First-principles data

AM05 gives MgAg₂SnS₄ [P4̄2m] a volume of 23.8 Å³/atom.
MACE-MPA-0+D3(BJ) (machine-learned potential) gives MgBeZnSe₃ [P3m1] (+3.6% shear strain between [1-100] and [0001]) an energy relative to the unstrained cell of 1.431 meV/atom and a shear stress of 0.560 GPa.
PBEsol+U predicts that Cd₄STe₃ [P3m1] has a calculated smallest direct gap of 0.223 eV.
evGW@r2SCAN gives KAuSi₂ [P4/mmm] a calculated band gap of 1.66 eV.
r2SCAN+SOC predicts that RbSnH₂ [C2] has a calculated smallest direct gap of 2.193 eV.
In the lab, unstrained WS2 (3R, R3m) shows an optical gap of 2.07 eV. r2SCAN+D3(BJ) predicts that 3R-WS₂ (+2.4% biaxial strain in the (0001) plane) has a calculated band gap of 0.70 eV.
r2SCAN predicts that Ti₂NAs [P6₃/mmc] (on the lattice of Ti2NP) has a density of states within about 0.2 eV of the Fermi level of 0.290 states/eV per atom.
HSE06 gives CaCrBr5Cl [P1] a calculated band gap of 0.57 eV.
PET-OMat-S (machine-learned potential) gives InGa4Sb3Te3 [Pmm2] a volume of 33.3 Å³/atom.
PBEsol predicts that InAl₃Sb₄ [P4̄3m] (at 3 GPa) has a lowest optical phonon at the zone centre (negative if imaginary) of 38.05 cm⁻¹, a mean lattice thermal conductivity at 300 K of 12.36 W/(m K) and a mean lattice thermal conductivity at 300 K with a single isotope of each element of 12.43 W/(m K).
LDA predicts that TiRhPdCu [Pmmm] (on the lattice of ZrRhPdCu) has a density of states within about 0.2 eV of the Fermi level of 0.313 states/eV per atom and a mean Fermi velocity of 2.938 10⁵ m/s.
HSE06 gives PdCo8 [I4/mmm] (+3% biaxial strain in the (001) plane) (remark: doubtful: it relaxed to a cell whose proportions differ from the given one's by over 8%) a net magnetic moment of 1.85 μB/atom.
r2SCANh gives 2H-CrS₂ (+1.8% shear strain between [11-20] and [0001]) a calculated band gap of 1.31 eV.
Experiment gives Ta2N (P-31m) a formation enthalpy of -270.7 kJ/mol (298.15 K, combustion bomb calorimetry). rMS-RPBEl gives hexagonal Ta₂N [P3̄1m] a formation energy of -0.80 eV/atom.
SevenNet-l3i5 (machine-learned potential) gives Ni₆SnSb [P6̄m2] a volume of 12.9 Å³/atom.
r2SCAN gives Nb2Ir3 [Immm] a lowest optical phonon at the zone centre (negative if imaginary) of 87.67 cm⁻¹.
PBEsol predicts that Ti₃MoCu₂ [P3̄m1] has an elastic constant C33 of 269.3 GPa, an elastic constant C44 of 33.96 GPa, a Drude plasma energy (mean over directions) of 3.803 eV, a Drude plasma energy (in the basal plane) of 3.796 eV, a Drude plasma energy (along c) of 3.818 eV and a resistivity times mean free path, ρλ (mean over directions) of 10.01 10⁻¹⁶ Ω m².
PBEsol predicts that SnCu [P6/mmm] has a resistivity times mean free path, ρλ (along c) of 12.02 10⁻¹⁶ Ω m² and an energy relative to the P63/mmc structure of 102.0 meV/atom.
PBEsol gives ScPd₂Cu [P4/mmm] a lowest optical phonon at the zone centre (negative if imaginary) of 143.7 cm⁻¹, a resistivity from phonons at 300 K (in the basal plane) of 18.23 μΩ cm, a resistivity from phonons at 300 K (along c) of 12.43 μΩ cm, an electron-phonon coupling constant λ of 0.097 and an electrons' mean free path at 300 K of 47.15 nm.
GLLB-SC gives Ba2HFI2 [P-4m2] (-0.8% uniaxial strain along [110]) a calculated band gap of 6.26 eV.
HSE12s predicts that YNb₂Ge₂ [I4/mmm] has a lowest optical phonon at the zone centre (negative if imaginary) of 142.1 cm⁻¹.
PBEsol predicts that alpha-MgH2 [P42/mnm] (at 1.5 GPa) (remark: without LO-TO splitting) has a highest zone-center phonon frequency of 1527 cm-1.
HISS predicts that LiLa₂AuO₂Te₂ [P4̄m2] has an elastic constant C13 of 44.69 GPa, an elastic constant C33 of 81.61 GPa, an elastic constant C44 of 27.68 GPa, a Poisson's ratio (Hill average) of 0.289, a longitudinal speed of sound in a polycrystal of 3.872 km/s and a transverse speed of sound in a polycrystal of 2.109 km/s.
PBEsol gives BaSr₃Ni₄Si₄ [I4mm] (+0.75% biaxial strain in the (100) plane) (remark: without LO-TO splitting) a highest zone-center phonon frequency of 359 cm-1.
PBEsol predicts that La3YO [Pm-3m] (at 1.5 GPa) has a volume of 25.8 Å³/atom.
HSE06+BSE gives NaKInGaF6 [F-43m] (+4.5% shear strain between [001] and [110]) a binding energy of the lowest direct exciton of 1.002 eV, an energy of the lowest bright exciton of 4.214 eV and a refractive index at 589 nm with excitons of 1.835.
HSEsol gives Nb₂WMo₄ [R3m] a density of states within about 0.2 eV of the Fermi level of 0.372 states/eV per atom.
LDA gives HfSi₄C₅ [Cm] (on the lattice of GeSi4C5) a density of states within about 0.2 eV of the Fermi level of 0.254 states/eV per atom.
PET-OMAD-S (machine-learned potential) gives RhPt₂ [P3̄m1] a bulk modulus of 268 GPa.
MACE-MPA-0 (machine-learned potential) gives Na₂CdSnSe₄ [I4̄] a shear modulus (Hill average) of 7.41 GPa, a Young's modulus (Hill average) of 20.36 GPa, an elastic constant C11 of 39.50 GPa, an elastic constant C12 of 21.67 GPa, an elastic constant C13 of 23.91 GPa and an elastic constant C33 of 27.13 GPa.
r2SCAN+D4 gives BaLa2ZnTe5 [I4/mcm] a mean electron effective mass of 0.41 m_e.
HSEsol predicts that β-CoAl (+4.5% shear strain between [001] and [110]) has a lowest optical phonon at the zone centre (negative if imaginary) of 316.9 cm⁻¹.